Calculated properties

(NH4)2Si(NH3)S3·2NH3 [P-1]; r2SCAN+rVV10; formation energy: -0.47 eV/atom
MgHfNiZn [F-43m]; r2SCAN meta-GGA; formation energy: -0.25 eV/atom
Yb5Si3 [P63/mcm]; r2SCAN meta-GGA; formation energy: -0.61 eV/atom [measured: formation enthalpy = -386.4 kJ/mol (298 K, Knudsen effusion mass spectrometry and weight loss)]
Y2Fe5Ni3B2 [P6mm]; r2SCAN meta-GGA; formation energy: -0.29 eV/atom
AgV2(P2O7)2 [P-1]; r2SCAN+U; formation energy: -2.37 eV/atom
WPt5 [Cmmm]; r2SCAN meta-GGA; formation energy: -0.20 eV/atom
KGdAuSe3 [Cmcm]; r2SCAN+rVV10; formation energy: -1.25 eV/atom
Ca3Mg2Au3 [P63/mcm]; r2SCAN meta-GGA; formation energy: -0.68 eV/atom
Ca2FeNi3P4 [P-4m2]; r2SCAN meta-GGA; formation energy: -0.84 eV/atom
ZrVGe [I4/mmm]; r2SCAN meta-GGA; formation energy: -0.76 eV/atom
Cs3BaMn2F9 [P-3m1]; r2SCAN+U; formation energy: -3.22 eV/atom
Sc5IrIn4 [P4/mmm]; r2SCAN meta-GGA; formation energy: -0.67 eV/atom
Ca4Cu3Am2O8Cl4 [I4/mmm]; r2SCAN+U+rVV10; formation energy: -2.48 eV/atom
SrZn11Al [C2/m]; r2SCAN meta-GGA; formation energy: -0.14 eV/atom
Co2Rh4Ir3 [C2/m]; r2SCAN meta-GGA; formation energy: 0.02 eV/atom
TiCrRhGa [F-43m]; r2SCAN meta-GGA; formation energy: -0.52 eV/atom